Simulation summary

At the DFT-r2SCAN level, ScZrP2 (R-3m) shows an E_f of -1.63 eV atom⁻¹. According to DFT-PBEsol, Ca2SmRh2 (C2/m) has a density of 6.01 g/cm3 and a density of states at the Fermi level of 0.45 per eV per atom. At the DFT-r2SCAN level, a (010)-oriented surface of perovskite SrSnO3 (Pnma) shows a surface energy of 1.42 J/m^2. According to DFT-r2SCAN, the (001) surface of PdPt4Si (I4/mcm) has a work function φ of 5.21 eV. According to our DFT code (r2SCAN), Cu2O, doped with 10^15 cm⁻³ N, grown at 700 °C with anion share 1 (remark: in holes, at the solubility limit) has a common logarithm of the doping limit per cubic centimetre of 19.39. At the DFT-r2SCAN level, a (111)-oriented surface of RaPd2P2 (P4/mmm) shows a work function φ of 3.83 eV. At the DFT-r2SCAN level, Pb2Sb2O7 (Ima2) shows a net magnetization of 0.00 Bohr magnetons per atom. At the DFT-r2SCAN level, Si: the Si(001) surface with 1 N and 3 H added, structure e87e4b shows a relative energy (starting structure = 0) of -0.43 eV. At the DFT-r2SCAN level, LiSmCu2P2 (P-3m1) shows a mean atomic volume of 15.4 Å³/atom. According to our DFT code (LDA), diamond (111) terminated with 2/3 F and 1/3 H has an energy change upon grafting of 0.627 eV per site, an ionization energy of 6.73 eV and an electron affinity of 2.60 eV. At the r2SCAN+rVV10 level, SrBNCl2 (R3m) (no spin) shows a mean atomic volume of 21.8 Å³/atom. At the DFT-PBE level, CeRh (Pm-3m) shows an E_f of -0.63 eV atom⁻¹. According to DFT-r2SCAN, Ca2Zr3N4 (R-3m) has a density of 5.10 g/cm3, a cohesive energy per atom of 6.10 eV atom⁻¹ and a density of states at the Fermi level of 0.35 per eV per atom. At the DFT-r2SCAN level, Cl/Si6/H with a hole density of 2.4×10¹³ cm⁻² under 1.5% tensile strain shows a ΔEg (Stark) of -54 meV, a gate bias voltage of -3.11 V and a CET of 1.53 nm. At the DFT-r2SCAN level, Na3AlF6 (P21/c) shows a mean atomic volume of 11.5 Å³/atom. As measured, it has a volume of 11.75 Å³/atom (diffraction). According to DFT-r2SCAN, MgCo2O4 (Fd-3m) has a computed smallest valence-to-conduction band separation at the same k-point of 1.78 eV. According to learned potential, on a structure that it relaxed and DFT didn't, the (001) surface of SmRuGe (P4/nmm) has a MLIP adsorption energy E_ads of H at the MLIP-relaxed geometry of -0.10 eV, a ΔE_ads of CH3 (ML potential for both geometry optimisation and energy) of 0.57 eV and an adsorption energy difference E_ads(H) − E_ads(CH3) from MLIP relaxations of -0.66 eV. At the DFT-r2SCAN level, Ba2CaH6 (I4/mmm) shows a net magnetization of 0.00 Bohr magnetons per atom. At the DFT-HSE06 level, Cs3TaSe4 (Pnma) shows a computed energy gap of 3.31 eV. At the DFT-r2SCAN level, Pd3Ga4 (R-3m) shows a density of 9.01 g/cm3, a cohesive energy per atom of 3.90 eV atom⁻¹ and a density of states at the Fermi level of 0.396 per eV per atom. According to r2SCANh, CeRuC2 (Amm2) has a net magnetization of 0.00 Bohr magnetons per atom. According to DFT-r2SCAN, BaCu4S3 (P4/mmm) has a net magnetization of 0.00 Bohr magnetons per atom. According to r2SCAN+rVV10, B4O5Cl2 (C2) has a net magnetization of 0.00 Bohr magnetons per atom. At the DFT-r2SCAN level, Hf4Ir2Ga16H (I4mm) (spin-paired calculation) shows a mean atomic volume of 16.3 Å³/atom. At the DFT-r2SCAN level, Cs3MgH5 (I4/mcm) shows a computed energy gap of 2.97 eV. At the the study of doping limits (r2SCAN, against HSE06's band edges) level, Ba2HgO2Cl2 (Cmce) shows an n-type dopability limit below the conduction-band minimum (CBM) of 2.14 eV. According to golden rule with model ε(q) on k·p from HSE with spin-orbit coupling, exact exchange interpolated by composition, Ga3InAs4 at +1.4% strain has a log10 of the direct Auger recombination coefficient for electrons of -30.43 cm⁶/s and a common logarithm of the Auger coefficient for the direct ehh process of -28.08 cm⁶/s. At the DFT-r2SCAN level, a (001)-oriented surface of OsIr (Pmma) shows a surface energy of 3.01 J/m^2. According to VASP (HSE06 on PBE+U geometries), Hg-doped Al10Ga23In3N36 has a photoluminescence energy of 2.14 eV and a radiative capture coefficient Cn of 0.297 10⁻¹³ cm³/s. According to an estimate of Eu²⁺'s light (r2SCAN+U ΔSCF and a learned potential's force constants), alpha-Sr3(PO4)2 has an estimated energy difference between the Eu(II) absorption and emission maxima of 0.40 eV and an estimated Eu²⁺ emission bandwidth at 300 K of 248 meV. According to r2SCAN solubilities by mass action, with pair-diffusion equations, 30 nm Ge:Ga ([Ga] = 3.1×10²⁰ cm⁻³) on Ge:P ([P] = 1×10¹⁷ cm⁻³) after a 630 °C/20 s anneal has a surface active concentration C_act of 30.8 10¹⁹ cm⁻³. According to DFT-r2SCAN, ScCu2GeSi (P4/nmm) has a density of 6.02 g/cm3, an energy relative to the most stable decomposition products of 30 meV atom⁻¹, a cohesive energy per atom of 4.54 eV atom⁻¹ and a density of states at the Fermi level of 0.20 per eV per atom.